Calculated properties

1. rhombohedral scandium aluminate (R3c): MACE-MPA-0 (machine-learned potential) B0 180 GPa; vs measured: ScAlO3 (orthorhombic perovskite, Pnma): bulk modulus = 232 GPa (298 K)
2. orthorhombic InGaAlSb3 (Imm2), biaxially strained by -1% in the (100) plane: GGA-PBEsol (remark: without LO-TO splitting) highest-frequency Γ mode without LO–TO splitting 318 cm^-1
3. tetragonal Mn2PtNi9 (P4/mmm): GGA-PBE calculated electronic band gap 0.00 eV
4. InGaCuO4 (R3m), +1.5% uniaxial strain along [11-20], other dimensions held: GGA-PBE N(E) within ~0.2 eV of EF 0.278 states/eV per atom, spin polarisation of the electronic states near the Fermi level -89.63 %, largest on-site spin moment 0.615 μ_B, strain energy Es 1.287 meV atom⁻¹, uniaxial stress σ (positive in tension) 2.766 GPa
5. cubic BST50 (Fm-3m): WC calculated minimum direct band gap 1.921 eV; vs measured: BaSrTi2O6 (alloy, Pm-3m): smallest direct gap = 3.96 eV (film, optical transmittance)
6. orthorhombic MgBi2O5 (Cmcm), P = 9 GPa: rSCAN N(E) within ~0.4 eV of EF 0.255 states/eV per atom
7. rhombohedral Pt3NiAl4 (R3), +3% [11-20] uniaxial strain, lateral dimensions fixed: GGA-PBE strain energy Es 10.26 meV atom⁻¹, uniaxial stress σ (positive in tension) 7.440 GPa
8. monoclinic SnGeSiO6 (P2): r²SCAN calculated electronic band gap 3.36 eV